{"compound": "K₅AuP₂", "space_group": "P6₃/mmc, hexagonal", "system": "electron transport", "method": "HSE06+SOC", "highest power factor over relaxation time (300 K) [×10¹⁰ W/(m K² s)]": 2.4, "highest power factor over relaxation time (600 K) [×10¹⁰ W/(m K² s)]": 6.5, "highest power factor over relaxation time (900 K) [×10¹⁰ W/(m K² s)]": 13}
{"compound": "Rb₂TiTeO₆", "space_group": "R3, rhombohedral", "method": "r2SCAN", "rms displacement along one axis at 0 K (Rb) [Å]": 0.048, "rms displacement along one axis at 0 K (Ti) [Å]": 0.041, "rms displacement along one axis at 0 K (Te) [Å]": 0.031, "rms displacement along one axis at 0 K (O) [Å]": 0.058}
{"compound": "B2 TiCo", "method": "r2SCAN", "hydrostatic bulk modulus [GPa]": 160, "measured": "bulk modulus = 154 GPa"}
{"compound": "a-Al₂O₃/ML WSe₂ insulator-semiconductor interface", "method": "r2SCAN with hybrid band edges", "remark": "a learned potential made the glass; this method failed its lab check", "electron barrier [eV]": 1.202}
{"compound": "Y₂FeCo₂", "space_group": "Immm, orthorhombic", "method": "r2SCAN+SOC", "magnetic anisotropy constant [MJ/m³]": 1.06, "magnetic anisotropy energy [meV per magnetic atom]": 0.20}
{"compound": "Rb₂NaMnO₄", "space_group": "P2₁/m, monoclinic", "method": "r2SCAN+SOC", "magnetic anisotropy constant [MJ/m³]": 0.0002, "magnetic anisotropy energy [meV per magnetic atom]": 0.0002}
{"compound": "orthorhombic KNbO₃ (010) with a spinel Mg₂GeO₄ (110) overlayer", "method": "r2SCAN+rVV10", "interface dipole [eV]": 0.29}
{"compound": "Y₂Cr₂Ge₂C", "space_group": "C2/m, monoclinic", "method": "r2SCAN", "Neel temperature [K]": 886, "Curie Weiss temperature [K]": -22, "slowest magnon speed [km/s]": 53}
{"compound": "Mn₂Co₃Zn", "space_group": "Cmmm, orthorhombic", "method": "r2SCAN+SOC", "magnetic anisotropy constant [MJ/m³]": 0.22, "magnetic anisotropy energy [meV per magnetic atom]": 0.020, "magnetic anisotropy field [T]": 0.32, "magnetic hardness parameter": 0.30, "bound on the energy product [kJ/m³]": 367}
{"compound": "HfVAl", "space_group": "Imma, orthorhombic", "method": "r2SCAN+SOC", "orbital moments (spins along a, V) [μB]": -0.084}
{"compound": "GeBi₂Te₄/CdI₂ heterobilayer", "method": "HSE06 with a spin-orbit shift", "calculated lower sheet's gap [eV]": 3.116, "calculated upper sheet's gap [eV]": 0.532}
{"compound": "Sn3As2Te2S4", "space_group": "R-3m", "system": "holes", "method": "HSE06+SOC", "highest power factor over relaxation time (with a coefficient of at least 100 microvolt per K, 300 K) [×10¹⁰ W/(m K² s)]": 10}
{"compound": "PtAuIn", "space_group": "Pmc2₁, orthorhombic", "method": "r2SCAN", "field gradient Vzz (Pt) [×10²¹ V/m²]": -7.94, "field gradient's asymmetry (Pt)": 0.38}
{"compound": "B", "space_group": "Pnnm, orthorhombic", "system": "p-type carriers", "method": "HSE06+SOC", "Seebeck coefficient at 600 K (doping 1e+18 per cm³) [μV/K]": 668, "Seebeck coefficient at 600 K (doping 1e+19 per cm³) [μV/K]": 470, "Seebeck coefficient at 600 K (doping 1e+20 per cm³) [μV/K]": 276, "Seebeck coefficient at 600 K (doping 1e+21 per cm³) [μV/K]": 121}
{"compound": "CsUS₂", "space_group": "P6₃/mmc, hexagonal", "method": "r2SCAN+rVV10", "site moments (U) [μB]": 2.54}
{"compound": "Ca₂MgBiSb", "space_group": "Cmc2₁, orthorhombic", "method": "HSE06+SOC", "undoped Seebeck coefficient (600 K) [μV/K]": 2}
{"compound": "Ir₃Se₈", "space_group": "R3̄, rhombohedral", "method": "r2SCAN", "field gradient Vzz (Ir) [×10²¹ V/m²]": 9.58, "field gradient's asymmetry (Ir)": 0.83, "quadrupole coupling size (Ir) [MHz]": 189, "highest NQR line (Ir) [MHz]": 105}
{"compound": "tetragonal BPO₄ (100) with a tetragonal NbP (001) overlayer", "method": "r2SCAN+rVV10", "shortest distance across [Å]": 3.01, "interface dipole [eV]": 0.09}
{"compound": "RbAuCl₄", "space_group": "C2/c, monoclinic", "method": "r2SCAN+rVV10", "quadrupole coupling size (Au) [MHz]": 46.7, "highest NQR line (Au) [MHz]": 24.6}
{"compound": "vacancy-ordered double perovskite Cs₂PtI₆", "method": "HSE06+SOC", "undoped Seebeck coefficient with scattering by density of states (600 K) [μV/K]": -868, "undoped Seebeck coefficient with scattering by density of states (900 K) [μV/K]": -593}
{"compound": "CoNi2", "space_group": "C2/m", "method": "r2SCAN+SOC", "bound on the energy product [kJ/m³]": 282}
{"compound": "BaCuAgAs₂", "space_group": "I4̄m2, tetragonal", "method": "r2SCAN", "daylight through a 10 nm film [%]": 32}
{"compound": "CsPdCl₃", "space_group": "Ibam, orthorhombic", "system": "p-type carriers", "method": "r2SCAN+SOC", "remark": "The undoped crystal's own electrons and holes change the coefficient by 10 μV/K or more up to 10¹⁸ per cm³ at 900 K, and the second set's often at heavier doping and lower temperature too. Those values hang on the gap, and on giving electrons and holes the same relaxation time. r2SCAN usually makes a gap too narrow. HSE06 gives these bands a gap of 3.05 eV; The holes are so heavy that they may hop rather than move in bands, which the calculation assumes", "highest power factor over relaxation time (300 K) [×10¹⁰ W/(m K² s)]": 2.6, "highest power factor over relaxation time (600 K) [×10¹⁰ W/(m K² s)]": 2.7, "highest power factor over relaxation time (900 K) [×10¹⁰ W/(m K² s)]": 2.9}
{"compound": "CrGeOS", "space_group": "P1, triclinic", "method": "r2SCAN", "formation energy [eV/atom]": -0.9}
{"compound": "Hf₃Mn₂Au", "space_group": "P4/mmm, tetragonal", "method": "r2SCAN", "quadrupole coupling size (Au) [MHz]": 238, "highest NQR line (Au) [MHz]": 119}
{"compound": "alpha-V₂C", "method": "PBE0", "formation energy [eV/atom]": -0.6, "measured": "V2C (β, hexagonal, P63/mmc): formation enthalpy = -147.4 kJ/mol (298 K)"}
{"compound": "Ba₂GaBi₅", "space_group": "I4mm, tetragonal", "method": "r2SCAN+rVV10", "bulk over shear modulus": 2.49}
{"compound": "KSr₃PtO₆", "space_group": "R3̄c, rhombohedral", "method": "HSE06", "calculated band gap [eV]": 0.6}
{"compound": "AgP₂O₆", "space_group": "Cmcm, orthorhombic", "system": "600 K", "method": "r2SCAN", "lattice thermal conductivity within one 100 nm grain (a) [W/(m K)]": 1.7, "lattice thermal conductivity within one 100 nm grain (b) [W/(m K)]": 1.9, "lattice thermal conductivity within one 100 nm grain (c) [W/(m K)]": 4.6}
{"compound": "orthorhombic Cs₂S₃ (110) with an orthorhombic IrSi (101) overlayer", "method": "r2SCAN+rVV10", "remark": "this method failed a lab check: work of separation", "work of separation [J/m²]": 0.91}
{"compound": "RbKRhCl₆", "space_group": "P312, trigonal", "method": "r2SCAN+rVV10 shifted to the HSE06 gap", "direct absorption at 589 nm [per μm]": 19}
{"compound": "LiPu2N3", "space_group": "Immm", "method": "r2SCAN", "electrons per atom (filled shells, Pu 6d)": 1.7, "band centre from the valence band top (filled shells, Pu 6d) [eV]": -3.08, "electrons per atom (filled shells, Pu 5f)": 4.9, "band centre from the valence band top (filled shells, Pu 5f) [eV]": -1.22, "electrons per atom (filled shells, N 2p)": 3.8, "band centre from the valence band top (filled shells, N 2p) [eV]": -2.69}